DFT results

1. Y3Ir2Ga2Sb2 (C2/m), +0.5% uniaxial strain along [001]: GGA-PBEsol theoretical band gap 0.00 eV
2. HfTiV2Si4 (Pm): GGA-PBE density of states within about 0.2 eV of the Fermi level 0.632 states/eV per atom
3. WTe$_{2}$ (tungsten(IV) telluride), two-dimensional (2D) nanosheet: GGA-PBE theoretical band gap 1.02 eV
4. ordered Mg$_{0.5}$Zn$_{0.5}$O (R-3m, No. 166), -1% biaxial strain in the (0001) plane: r2SCAN meta-GGA theoretical smallest direct gap 4.005 eV; vs experimental value: Mg0.5Zn0.5O (alloy, P63mc): band gap = 4.5 eV (film)